DFT results

formula, space group, system, theory, remark, result, observed
Cd6S5Se, P3m1, -, PBEsol+D3, doubtful: it includes the strain energy of another functional's geometry, formation enthalpy -0.65 eV atom⁻¹, -
manganese distannide, I4/mcm, -0.75% biaxial strain in the (100) plane, DFT (PBEsol), doubtful, strain energy per atom 1.542 meV per atom, -
L10 CoNi, P4/mmm, at 15 GPa, rev-vdW-DF2, without LO-TO splitting, highest Γ-point phonon frequency 315 cm^-1, -
Ge2Cd2SeTe3, Pmmm, -, DFT-LDA, doubtful, density of states within about 0.2 eV of the Fermi energy 0.200 states/eV per atom, -
Ni2CuO3, I4/mmm, -, MACE-MPA-0 (machine-learned potential), -, total energy with respect to the Cmmm-ordered phase 4.089 meV per atom, -
AlCuCo, Imma, at 8 GPa, DFT (PBEsol), -, distance from cobalt to the furthest atom in its first coordination sphere 2.324 Å; dilatation ΔV/V -4.293 %, -
LiPt4Au2Cd, Pmmm, -, r2SCAN meta-GGA, doubtful: it includes the strain energy of another functional's geometry, formation enthalpy -0.18 eV atom⁻¹, -
Pb4S2SeTe, I-4m2, -, r2SCAN meta-GGA, -, m_e* 0.17 mₑ, -
Ta2ScLuO8, Cm, -, r2SCAN meta-GGA, -, volume 14.3 A^3/atom, -
HfAl2BaO6, P4/mmm, -, DFT (PBEsol), -, crystal density 7.497 g/cc; ⟨d_NN⟩ 1.989 Å; cell parameter a 3.727 Å; lattice constant c 7.427 Å; average nearest-neighbor distance at the 12-coordinate Ba site 2.774 Å, -
AlTi4N3 MAX phase, -, +1% biaxial strain in the (0001) plane, DFT (PBEsol), -, cell parameter a 2.994 Å; lattice constant c 23.12 Å; crystal density 4.821 g/cc; ⟨d_NN⟩ 2.173 Å; minimum first-shell distance around Ti 2.058 Å; distance from titanium to the furthest atom in its first coordination sphere 2.127 Å, "unstrained AlTi4N3 (P63/mmc): a = 2.988, c = 23.372 Å (Rietveld refinement of neutron and X-ray powder diffraction), density = 4.76 g/cm³ (theoretical density from lattice parameters)"
lithium niobite (LiNbO2), -, "+3% biaxial strain in the (0001) plane, other dimensions held", DFT (PBE), -, harmonic mean of the directional hole effective masses 0.593 mₑ, -